[GGA-PBEsol] Cu2HgSnSe4 (space group Pmn21), Ga substituting for Sn, 1 in 4: lattice constant a = 8.125 Å, lattice constant b = 6.973 Å, lattice constant c = 6.696 Å, mean distance from the doped site to its 4 nearest neighbours = 2.438 Å, change in volume per atom = -1.681 %
[r²SCAN] In8P4As3Sb (space group Cm), Hg substituting for In (site 7 of 8), 1 in 16: lattice constant a = 28.27 Å, lattice constant b = 4.243 Å, lattice constant c = 7.437 Å, mean distance from the doped site to its 4 nearest neighbours = 2.631 Å, change in volume per atom = -0.371 %
[HSE06] KTlI₂ (space group R3̄m, #166): lattice constant a = 5.042 Å, lattice constant c = 24.77 Å, density = 4.543 g/cm³, mean distance to the nearest neighbour = 3.567 Å, shortest distance between two atoms = 3.565 Å
[r²SCAN] Y₂PdSe (space group R3̄m, #166): lattice constant a = 3.990 Å, lattice constant c = 21.27 Å, density = 6.170 g/cm³, mean distance to the nearest neighbour = 2.878 Å, shortest distance between two atoms = 2.848 Å
[HSE06] tetragonal YNbO4 (space group I41/a), In substituting for Y, 1 in 8: lattice constant a = 5.170 Å, lattice constant c = 10.95 Å, mean distance from the doped site to its 8 nearest neighbours = 2.302 Å, change in volume per atom = -0.944 %
[r²SCAN] FePd₃ (space group P6₃/mmc, #194): lattice constant a = 5.498 Å, lattice constant c = 4.399 Å
[r²SCAN] Sr₅N₂S₂ (space group C2/m, #12): lattice constant a = 13.99 Å, lattice constant b = 4.920 Å, lattice constant c = 8.083 Å, density = 3.867 g/cm³, mean distance to the nearest neighbour = 2.656 Å, β of the conventional cell = 125.1 °
[GGA-PBEsol] BaMn₂Ge₂ (space group I4/mmm, #139): lattice constant a = 4.026 Å, lattice constant c = 12.43 Å; vs lab value: a = 4.473, c = 10.98 Å (270 K, neutron powder diffraction)
[GGA-PBEsol] Zr₃SnTe₈ (space group P6₃mc, #186): lattice constant a = 7.970 Å, lattice constant c = 13.53 Å
[r²SCAN] LaPd₂O₄ (space group I4₁/a, #88): lattice constant a = 5.932 Å, lattice constant c = 10.31 Å
[r²SCAN] CaCuBi (space group P31m, #157): lattice constant a = 7.315 Å, lattice constant c = 4.588 Å
[HSE06] RbLi₂F₃ (space group I4/mmm, #139): lattice constant a = 3.876 Å, lattice constant c = 9.901 Å, density = 3.490 g/cm³, mean distance to the nearest neighbour = 2.080 Å, shortest distance between two atoms = 1.898 Å
[r²SCAN] Sc3RuCo2Sn3 (space group P-62m), In substituting for Sn, 1 in 9: lattice constant a = 7.457 Å, lattice constant c = 3.403 Å, mean distance from the doped site to its 12 nearest neighbours = 3.008 Å, change in volume per atom = 0.745 %
[r²SCAN] Hg₃ZnSTe₃ (space group R3m, #160): lattice constant a = 8.906 Å, lattice constant c = 10.89 Å
[r²SCAN] stannite-type CZGeS: lattice constant a = 5.281 Å, lattice constant c = 10.62 Å; vs lab value: a = 5.342, c = 10.513 Å (stannite, 300 K)
[r²SCAN] AgSnBi (space group R3̄m, #166): lattice constant a = 4.510 Å, lattice constant c = 30.07 Å